Calculated properties

GAM gives Cd4Hg3S6Se (No. 160) an average volume per atom of 28.1 Å³/atom.
rev-vdW-DF2 gives GaAl6P4As3 (No. 160) a calculated band gap of 1.43 eV.
optB88-vdW gives NbAuAl2 (No. 123) a frequency of the lowest Γ-point optical mode (negative values denote imaginary frequencies) of 66.99 cm⁻¹.
optB88-vdW gives Sn2TiTe6 (No. 148) a formation enthalpy of -0.33 eV atom⁻¹.
HSE06 hybrid DFT predicts that Ti5In (P-62m) has an average volume per atom of 17.7 Å³/atom.
As measured, unstrained ZnS (F-43m) has a volume of 20.51 Å³/atom (diffraction). LDA+U predicts that cubic zinc sulfide (biaxial ε_∥ = +2%, (110) plane) has an average volume per atom of 18.2 Å³/atom.
PBEsol+SOC predicts that Mg3Pt2Au (No. 123) has an electronic DOS in a window of about ±0.2 eV centered on the Fermi energy of 0.256 states/eV per atom.
HSE03 predicts that CsAs (No. 63) has an electronic DOS in a window of about ±0.2 eV centered on the Fermi energy of 0.445 states/eV per atom.
HISS predicts that Al2In2PAsSb2 (No. 8) (uniaxially strained by -1.5% along [100], zero transverse strain) has a calculated band gap of 0.86 eV.
DFT-LDA predicts that LaY4Cd (P4/mmm) has an electronic DOS in a window of about ±0.2 eV centered on the Fermi energy of 1.440 states/eV per atom.
PET-OMat-S (machine-learned potential) gives TiMo2Sb (No. 40) a bulk modulus B_0 of 182 GPa.
r2SCAN+D3(BJ)-ATM predicts that RbIrS2 (R3m) has a calculated minimum direct band gap of 1.651 eV.
G0W0+BSE predicts that CsK2Br3 (No. 71) (at 4 GPa) has a real part of the complex refractive index at 589 nm with excitonic effects of 1.745.
r2SCAN+D3(BJ) predicts that Zr4PdAu (P4/mmm) has a formation enthalpy of -0.49 eV atom⁻¹.
N12-SX predicts that Si5C (No. 119) (biaxial ε_∥ = +2.25%, (001) plane) (remark: doubtful) has a calculated band gap of 0.23 eV.
r2SCAN meta-GGA predicts that Y2ScGaN4 (No. 47) (same cell size and shape as Y2ScInN4) has a frequency of the lowest Γ-point optical mode (negative values denote imaginary frequencies) of -241.0 cm⁻¹.
rVV10 gives AsSBr (P-1) (at 2 GPa) a maximum first-shell bond length around arsenic of 3.001 Å and a volume change of -6.250 %.
HSE06 hybrid DFT predicts that TaNbCN (No. 187) (remark: doubtful: it includes the strain energy of another functional's geometry) has a formation enthalpy of -0.78 eV atom⁻¹.
r2SCAN+D3(BJ)-ATM gives ZrWS4 (Cm) an average volume per atom of 20.0 Å³/atom.
DFT-LDA gives ZrSe2 (R-3m) (-1.5% biaxial strain in the (0001) plane) a strain energy of 4.364 meV/atom and an average in-plane stress (tensile positive) of -1.933 GPa.
r2SCAN meta-GGA predicts that ordered Ta0.75Nb0.25Pt (No. 42) has an average volume per atom of 16.2 Å³/atom.
GGA-PBEsol gives CaLaNi2Si4 (No. 38) an average volume per atom of 17.0 Å³/atom.
GGA-PBEsol predicts that Ge2ZrTiO8 (Imm2) has an average volume per atom of 10.5 Å³/atom.
r2SCAN meta-GGA predicts that V4AuAlC2 (No. 187) has a bulk resistivity at room temperature of 26.4 μΩ·cm.